First-principles data

Measurements on NbRh (P4/mmm) find a = 2.842, c = 3.809 Å (diffraction). r2SCAN predicts that intermetallic NbRh (P4/mmm, No. 123) has a unit-cell parameter a of 2.850 angstrom, a lattice constant c of 3.851 angstrom, a mass density of 10.40 g/cm3, an avg. NN distance r_NN of 2.787 angstrom and a minimum interatomic distance of 2.787 angstrom.

Experiment gives PbSe (Fm-3m) a density of 8.1 g/cm³ (300 K). rev-vdW-DF2 predicts that PbSe (lead selenide) (Cmcm, No. 63) has a unit-cell parameter a of 4.282 angstrom, a b-axis lattice constant of 11.99 angstrom, a lattice constant c of 4.473 angstrom, a mass density of 8.280 g/cm3, an avg. NN distance r_NN of 2.846 angstrom and an average layer-to-layer distance of 5.994 angstrom.

PBE predicts that Cu2CaO2 (copper calcium oxide) (I4_1/amd, No. 141) has a unit-cell parameter a of 5.350 angstrom and a lattice constant c of 9.559 angstrom.

Measurements on SrGa2 (P6/mmm) find a = 4.348, c = 4.736 Å (Guinier powder XRD). PBEsol gives intermetallic SrGa2 (P6/mmm, No. 191) a unit-cell parameter a of 4.291 angstrom and a lattice constant c of 4.712 angstrom.

PBE predicts that S on the P site (SP) in InAlPSb (R3m, No. 160) (x_S = 25%) has a unit-cell parameter a of 4.359 angstrom, a lattice constant c of 20.97 angstrom, an avg. dopant–NN distance (4 neighbors) of 2.643 angstrom and a relative change in mean atomic volume of 2.037 %.

PBEsol gives Ta on the Ti site (Ta_Ti) (site 3 of 3) in VTi3Si4 (vanadium titanium silicide) (Pmmm, No. 47) (1/12 substitution) a unit-cell parameter a of 3.502 angstrom, a b-axis lattice constant of 4.204 angstrom, a lattice constant c of 7.514 angstrom, an avg. dopant–NN distance (12 neighbors) of 2.745 angstrom and a relative change in mean atomic volume of 0.563 %.

rev-vdW-DF2 predicts that Cr substituting for Mo (next to 3 Se and 3 Te) in MoSeTe (P-6m2) (8.33% Cr) (remark: doubtful) has a unit-cell parameter a of 3.413 angstrom, a lattice constant c of 27.09 angstrom, an avg. dopant–NN distance (6 neighbors) of 2.560 angstrom and a relative change in mean atomic volume of -0.511 %.

r2SCAN predicts that Fe on the Si site (FeSi) (site 1 of 2) in ScSi2NbO8 (I-4m2, No. 119) (1/6 substitution) has a unit-cell parameter a of 6.522 angstrom, a lattice constant c of 5.974 angstrom, an avg. dopant–NN distance (4 neighbors) of 1.749 angstrom and a relative change in mean atomic volume of 1.708 %.